Simulation summary

SrAu2Ga3 in C2/m
functional: DFT (r2SCAN)
nearest neighbours (Au–Ga): 2.56 Å
nearest neighbours (Ga–Ga): 2.56 Å
nearest neighbours (Sr–Ga): 3.21 Å

BaSr2H6 in Immm
functional: DFT (r2SCAN)
computed band gap: 1.37 eV

Tl2SeBr2Cl4 in I4/mmm
functional: r²SCAN+rVV10
electrons per atom (filled shells, Cl 3p): 5.3
band centre from the valence band top (filled shells, Cl 3p): -1.92 eV

Hf6ZnAl in P4/mmm
functional: DFT (r2SCAN)
nearest neighbours (Hf–Hf): 3.03 Å
nearest neighbours (Hf–Al): 3.04 Å
nearest neighbours (Hf–Zn): 3.04 Å

MgVB14 in Imma
functional: DFT (r2SCAN)
elastic constant (C11): 533 GPa
elastic constant (C12): 72.7 GPa
elastic constant (C13): 98.3 GPa
elastic constant (C22): 395 GPa
elastic constant (C23): 69.9 GPa
elastic constant (C33): 446 GPa

NaP4N7 in C2/c
functional: DFT (r2SCAN)
distance to the next valence band: 0.15 eV

monoclinic LaCu6
functional: DFT (r2SCAN)
resistivity times mean free path along worst axis: 26.1 ×10⁻¹⁶ Ω m²

Sc4PtAu3 in Pmm2
functional: DFT (r2SCAN)
elastic constant (C44): 34.5 GPa
elastic constant (C55): 1.5 GPa
elastic constant (C66): 58.9 GPa

Cs2CrCl4F2 in C2/m
functional: r²SCAN+U+rVV10
field gradient Vzz (F): 8.60 ×10²¹ V/m²
field gradient's asymmetry (F): 0.76

ScPO4 in P63mc
functional: DFT (r2SCAN)
computed band gap: 5.80 eV
measured: ScPO4 (I41/amd): optical gap 7.5 eV (powder, exciton peak in VUV luminescence excitation spectrum)

Zr3Pd2Al4 in C2/m
functional: DFT (r2SCAN)
resistivity times mean free path along worst axis: 24.5 ×10⁻¹⁶ Ω m²

K2UZrS4 in P2/m
functional: DFT (r2SCAN)
resistivity times mean free path along worst axis: 108 ×10⁻¹⁶ Ω m²